Simulation summary

ilmenite sodium niobium oxide, -1% uniaxial strain parallel to [11-20] | DFT-PBE | lattice parameter a 5.390 Å | length of lattice vector c 15.90 Å | mass per unit volume 4.112 g cm⁻³ | avg. NN distance rNN 1.994 Å | shortest O–neighbor distance in the first coordination shell 1.894 Å | longest O bond length in the first coordination shell 1.900 Å [observed: unstrained NaNbO3 (R-3): a = 5.343, c = 15.649 Å (time-of-flight powder neutron diffraction); unstrained NaNbO3 (lueshite, Pbcm): density 4.44 g/cm³]
MgZn2O3 (space group Cmc2_1), -1% (010) biaxial strain | DFT-PBE | lattice parameter a 3.266 Å | b-axis lattice constant 17.22 Å | length of lattice vector c 5.205 Å | mass per unit volume 4.606 g cm⁻³ | avg. NN distance rNN 1.987 Å | shortest O–neighbor distance in the first coordination shell 1.973 Å
PdSeS (space group P21/c), -0.5% uniaxial strain along [001] | rVV10 | lattice parameter a 5.735 Å | b-axis lattice constant 5.829 Å | length of lattice vector c 7.619 Å | mass per unit volume 5.672 g cm⁻³ | avg. NN distance rNN 2.324 Å | shortest S–neighbor distance in the first coordination shell 2.138 Å
ZrSnSe4 (space group P-3m1) | PBE+D3(BJ) | lattice parameter a 3.788 Å | length of lattice vector c 12.08 Å | mass per unit volume 5.817 g cm⁻³ | avg. NN distance rNN 2.706 Å
LiGaMo2O8 (space group P-1), -1.2% biaxial strain in the (010) plane | DFT (r2SCAN) | lattice parameter a 6.640 Å | mass per unit volume 4.288 g cm⁻³ | avg. NN distance rNN 1.798 Å | shortest Li–neighbor distance in the first coordination shell 1.951 Å | longest Li bond length in the first coordination shell 2.203 Å [observed: LiGaMo2O8 (P-1): a = 6.723, b = 7.098, c = 7.258 Å (single crystal, 293 K, single-crystal diffraction, on the paper's own axes); unstrained LiGaMo2O8 (phase not stated): density 4.13 g/cm³ (single crystal)]
CaMgS2 (space group R-3m) | DFT-PBEsol | lattice parameter a 3.827 Å | length of lattice vector c 18.70 Å | mass per unit volume 2.699 g cm⁻³ | avg. NN distance rNN 2.670 Å
rutile titania (space group P4_2/mnm), +4.5% uniaxial strain parallel to [110] | DFT-PBEsol | lattice parameter a 4.710 Å | length of lattice vector c 2.903 Å | mass per unit volume 4.123 g cm⁻³ | avg. NN distance rNN 1.943 Å | shortest Ti–neighbor distance in the first coordination shell 1.927 Å | longest Ti bond length in the first coordination shell 2.080 Å [observed: unstrained TiO2 (rutile, P42/mnm): a = 4.594, c = 2.958 Å (298 K), density 4.17 g/cm³]
Sn5MgO6 (space group P4mm), +1.6% biaxial strain in the (001) plane | r2SCAN+D3(BJ) | lattice parameter a 3.881 Å | length of lattice vector c 14.01 Å | mass per unit volume 5.618 g cm⁻³ | avg. NN distance rNN 2.171 Å | shortest O–neighbor distance in the first coordination shell 1.981 Å | longest O bond length in the first coordination shell 2.261 Å